First-principles data

Compound & Space group & System & Method & Remark & Result & experiment \\
\hline
Ti5Ge3 & P63/mcm & -2% biaxial strain in the (0001) plane & MACE-MPA-0 (machine-learned potential) & - & V/N 15.8 Å^3/atom & unstrained Ti5Ge3 (P63/mcm): volume = 16.06 Å³/atom (diffraction) \\
beta-Si3N4 & P63/m & -0.8% biaxial strain in the (0001) plane & DFT (PBEsol) & - & total energy per atom referenced to zero strain 2.418 meV/atom; average in-plane stress (σ$_{xx}$ + σ$_{yy}$)/2 (tensile > 0) -4.484 GPa & - \\
Cs$_2$AuSbCl$_6$ & P4/mmm & under an applied pressure of 3 GPa & PBE+D3(BJ) & doubtful & electronic DOS g(E$_F$) 0.133 states/eV per atom & - \\
TaNb$_2$N$_3$ & Cm & +1.5% [010] uniaxial strain & DFT (PBE) & - & DOS within ~0.2 eV of E$_F$ 0.082 states/eV per atom & - \\
tin & Pmmn & - & DFT (PBE) & doubtful & total energy with respect to the Pm-3m structure -36.46 meV/atom & - \\
Al4C2Ge & R3m & - & SCAN & - & DOS within ~0.2 eV of E$_F$ 0.245 states/eV per atom & - \\
Cd$_3$S$_2$Se & P3m1 & biaxially strained by -2% in the (10-10) plane & Stillinger-Weber (force field) & - & V/N 25.0 Å^3/atom & - \\
VMoN$_2$ & P-3m1 & - & DFT (PBE) & - & V/N 9.4 Å^3/atom & - \\
VNb$_2$GeSi$_5$ & I4mm & under an applied pressure of 9 GPa & PET-OMat-S (machine-learned potential) & - & V/N 13.8 Å^3/atom & - \\
westerveldite (iron arsenide) & - & biaxially strained by +1.6% in the (001) plane & DFT (PBEsol) & - & V/N 13.2 Å^3/atom & unstrained FeAs (Pnma): volume = 13.81 Å³/atom (diffraction) \\
CoMnFeO$_4$ & C2/c & - & r2SCAN meta-GGA & - & magnetic moment 0.84 Bohr magnetons per atom & - \\
AuCu$_2$Sn$_3$ & Cm & - & MACE-MPA-0 (machine-learned potential) & - & V/N 21.0 Å^3/atom & - \\